DFT results

At the HSE06 level, Cs₂SeF₂Cl₄ [I4/mmm, No. 139] (under uniaxial strain of +1.5% in the [110] direction) shows a V/N of 31 A^3/atom. According to HISS, LaSc₂Ga₃ [P4/mmm, No. 123] (-0.8% equibiaxial strain in (001)) has a density of states N(E) averaged over approximately EF ± 0.2 eV of 0.350 states/eV per atom, an E_strained − E_unstrained of 0.975 meV/atom and an average in-plane stress (σxx + σyy)/2 (tensile > 0) of -0.930 GPa. According to LAK, Lu₂O₂S [P3̄m1, No. 164] (remark: doubtful: it includes the strain energy of another functional's geometry) has a ΔEf of -3.5 eV per atom. At the PBEsol level, GaAl₂BN₄ [I4̄2m, No. 121] (-2% equibiaxial strain in (001)) shows a min. optical phonon freq. at Γ (imag. as negative) of 261.4 cm-1, an average high-frequency dielectric constant of 5.172, a directionally averaged lattice thermal conductivity κL at room temperature of 88.71 W m-1 K-1, a 300 K lattice thermal conductivity (LTC) transverse to the c axis of 93.85 W m-1 K-1, a c-axis component of the lattice thermal conductivity tensor at room temperature of 78.43 W m-1 K-1 and a direction-averaged lattice contribution to the thermal conductivity at room temperature with every element isotopically pure of 93.30 W m-1 K-1. According to HISS, GaZn₂Ge [R3m, No. 160] has a density of states N(E) averaged over approximately EF ± 0.2 eV of 0.310 states/eV per atom and a mean Fermi speed of 12.84 10⁵ m/s. At the BLYP+D3(BJ) level, Mg₅CdO₆ [Amm2, No. 38] shows a V/N of 12 A^3/atom. According to PBEsol, Hg₂MnZnS₂Se₂ [P1, No. 1] has a ΔEf of -0.4 eV per atom. At the HSE06 level, SrPbCu₂As₂ [P3̄m1, No. 164] (remark: without LO-TO splitting) shows a highest-frequency Γ mode without LO–TO splitting of 195 cm-1. At the TM level, Mg2Y2CuAu3 [I4mm] shows a density of states N(E) averaged over approximately EF ± 0.2 eV of 0.533 states/eV per atom. At the PBEsol level, RbMgBi [P4/nmm] shows an electron effective mass m* of 0.06 m_e. At the PET-MAD-S 1.6 (machine-learned potential) level, zinc-blende InP shows a V/N of 26 A^3/atom. As measured, InP (F-43m) has a volume of 25.41 Å³/atom (diffraction). According to HSE06, Na₃SbS₄ [P4̄3m, No. 215] (remark: without LO-TO splitting) has a highest-frequency Γ mode without LO–TO splitting of 372 cm-1.